HSE06 hybrid DFT predicts that MgYRhCu in F-43m has a calculated band-gap energy of 0.00 eV. DFT-LDA gives Pt₃S₄O₂ in #146 (remark: doubtful: it relaxed to a cell whose proportions differ from the given one's by over 8%) a highest zone-center phonon frequency of the computed cell of 437.0 cm-1. In the lab, CaF2 (Fm-3m) shows a volume of 13.50 Å³/atom (100 K, diffraction). GGA-PBEsol predicts that CaF₂ in #136 has an average volume per atom of 15.8 Å3/atom. SevenNet-l3i5 (machine-learned potential) predicts that Ba₂SrRuS₆ in #87 (remark: doubtful: the cell is unstable against strain in DFT) has a single-crystal elastic constant C11 of 70.45 GPa, a single-crystal elastic constant C12 of 74.12 GPa, a single-crystal elastic constant C13 of 23.53 GPa, a single-crystal elastic constant C33 of 92.03 GPa and a single-crystal elastic constant C44 of 13.23 GPa. r2SCAN meta-GGA gives InHgBi₂P₂ in #6 (on the lattice of InHgBi2As2) an average DOS within approximately ±0.2 eV of the Fermi level of 0.416 states/eV per atom. HSE03 predicts that ZrTa2Rh9 in P-3m1 (+1% uniaxial strain along [11-20]) has an average DOS within approximately ±0.4 eV of the Fermi level of 0.460 states/eV per atom, an energy difference ΔE with respect to the unstrained lattice of 1.795 meV per atom and a uniaxial stress (+ tensile, − compressive) of 3.989 GPa. GAM predicts that In3AlAs2Sb2 in Pmm2 (+3% uniaxial strain along [010], other dimensions held) has an energy difference ΔE with respect to the unstrained lattice of 6.394 meV per atom and a uniaxial stress (+ tensile, − compressive) of 2.078 GPa. r2SCAN+D3(BJ) gives AgAu2TeSe3I in Cm a calculated band-gap energy of 0.92 eV. r2SCAN meta-GGA predicts that ordered GaSe₀.₅S₀.₅ in #10 has a heat of formation of -0.65 eV per atom. GGA-PBEsol gives NdIrSi₃ in #107 a calculated band-gap energy of 0.00 eV. GGA-PBEsol predicts that NaBSiS₄ in #82 has an average volume per atom of 19.9 Å3/atom. HSE06 hybrid DFT gives KLa2NbO6 in C2/m (+2% biaxial strain in the (001) plane, other dimensions held) a lowest zone-centre optic mode frequency (negative when imaginary) of 79.04 cm-1. MS-PBEl gives Mn₂P in #140 (+3.6% shear strain between [001] and [110]) an average DOS within approximately ±0.2 eV of the Fermi level of 1.001 states/eV per atom, an energy difference ΔE with respect to the unstrained lattice of 6.509 meV per atom and a shearing stress of 5.257 GPa. HSE06 hybrid DFT predicts that ordered MgSi₀.₅Ge₀.₅P₀.₅Sb₁.₅ in #1 has a calculated band-gap energy of 1.26 eV. r2SCAN meta-GGA predicts that Nb5Ag in Cmmm (on the lattice of Nb5Cu) has a lowest zone-centre optic mode frequency (negative when imaginary) of 109.7 cm-1. HSE06 hybrid DFT gives Hf₄NbWAl₆ in #12 a bulk modulus B_0 of 132 GPa. r2SCAN meta-GGA predicts that MgMoO₄ in #14 has a lowest zone-centre optic mode frequency (negative when imaginary) of 12.71 cm-1. GGA-PBEsol predicts that BaMg₃S₄ in #194 has a heat of formation of -1.57 eV per atom. DFT-LDA gives tetragonal YSi₂ (+3% uniaxial strain along [100], other dimensions held) an average DOS within approximately ±0.2 eV of the Fermi level of 0.450 states/eV per atom. r2SCAN meta-GGA predicts that Ca₃CuAl₃Sn₂ in #189 has a heat of formation of -0.46 eV per atom. SOGGA gives monoclinic Y₂O₃ in #12 (+2.25% shear strain between [100] and [010]) an energy difference ΔE with respect to the unstrained lattice of 2.059 meV per atom and a shearing stress of 2.186 GPa. TASK predicts that Ga₂Al₃O₈ in #12 has a calculated band-gap energy of 0.00 eV. Experiment gives BaYAgTe3 (Cmcm) a = 4.477, b = 14.856, c = 11.336 Å (diffraction, on the paper's own axes). r2SCAN meta-GGA gives BaYAgTe₃ in #63 a lattice parameter a of 4.530 Å, a unit cell dimension b of 15.10 Å, a unit-cell edge length c of 11.50 Å, a crystal density of 6.052 g/cc and an avg. NN distance r_NN of 2.965 Å. GGA-PBEsol predicts that Ag2MnSnSe4 in I-42m (on the lattice of Ag2CdSnSe4) has an average DOS within approximately ±0.2 eV of the Fermi level of 0.149 states/eV per atom, a spin polarization near E_F of 31.47 % and a maximum atom-resolved spin moment of 4.195 Bohr magnetons.